Calculated properties

Ga3ZnHf2 (space group Cmmm, orthorhombic) | r2SCAN meta-GGA | K0: 117 GPa
Ti2NbPd (space group P4/mmm) | r2SCAN meta-GGA | K0: 153 GPa
Ge3Si2O25P6 (space group P-31c, trigonal) | r2SCAN meta-GGA | K0: 81 GPa
AuAgCuPd (space group P4mm, tetragonal) | r2SCAN meta-GGA | K0: 146 GPa
RhBi2 (space group P-1) | r2SCAN+rVV10 | K0: 47 GPa
CaSc4Ga5 (space group P4/mmm) | r2SCAN meta-GGA | K0: 71 GPa
Zn4B6O13 (space group I-43m, cubic) | r2SCAN meta-GGA | K0: 201 GPa; vs experimental value: bulk modulus = 196 GPa (from ultrasonic elastic constants)
AlAu2Y3 (space group P4/mmm, tetragonal) | r2SCAN meta-GGA | K0: 83 GPa
Pt3Sc4Ge (space group R-3m, rhombohedral) | r2SCAN meta-GGA | K0: 133 GPa
AlRu2Y2 (space group Immm, orthorhombic) | r2SCAN meta-GGA | K0: 113 GPa
AlH2P3O10 (space group P21/c, monoclinic) | r2SCAN meta-GGA | K0: 43 GPa
Ba2SrB2O6 (space group R-3m, rhombohedral) | r2SCAN meta-GGA | K0: 82 GPa
olivine Fe2SiS4 | r2SCAN meta-GGA | K0: 70 GPa
BiZnSr2P (space group P21/m, monoclinic) | r2SCAN+rVV10 | K0: 36 GPa
PtLa4O7 (space group C2/m, monoclinic) | r2SCAN meta-GGA | K0: 128 GPa
Sn3Au8Sr3 (space group Pnnm, orthorhombic) | r2SCAN meta-GGA | K0: 73 GPa
Al2Pt3Mg3 (space group P63/mcm, hexagonal) | r2SCAN meta-GGA | K0: 119 GPa
SnHgAg2Se2S2 (space group C2, monoclinic) | r2SCAN+rVV10 | K0: 42 GPa
Ag2GeSbTe4 (space group P2/m, monoclinic) | r2SCAN+rVV10 | K0: 62 GPa
VO2 (space group Pbca, orthorhombic) | r2SCAN+U | K0: 215 GPa; vs experimental value: VO2 (monoclinic M1, P21/c): bulk modulus = 194 GPa (single crystal, 300 K, single-crystal XRD equation of state)
Zr3Ti3Ge2P (space group P-62m) | r2SCAN meta-GGA | K0: 146 GPa
KRb2As2Cl9 (space group P321, trigonal) | r2SCAN+rVV10 | K0: 18 GPa
CuRh2CaB (space group P4/mmm, tetragonal) | r2SCAN meta-GGA | K0: 149 GPa
InCo3B (space group Pm-3m, cubic) | r2SCAN meta-GGA | K0: 182 GPa
Ni12Ti (space group I4/mmm, tetragonal) | r2SCAN meta-GGA | K0: 205 GPa
V5As4 (space group I4/m, tetragonal) | r2SCAN meta-GGA | K0: 92 GPa
NiCo3Sc4 (space group P4/mmm, tetragonal) | r2SCAN meta-GGA | K0: 102 GPa
V2Ni3Ge (space group P63/mmc) | r2SCAN meta-GGA | K0: 200 GPa
Au2AgY (space group Fm-3m, cubic) | r2SCAN meta-GGA | K0: 102 GPa
SnPtSe (space group Pca21, orthorhombic) | r2SCAN meta-GGA | K0: 117 GPa
Zn6NbSc2 (space group P6/mmm, hexagonal) | r2SCAN meta-GGA | K0: 105 GPa
BaZr3O4F6 (space group Fm-3m) | r2SCAN meta-GGA | K0: 167 GPa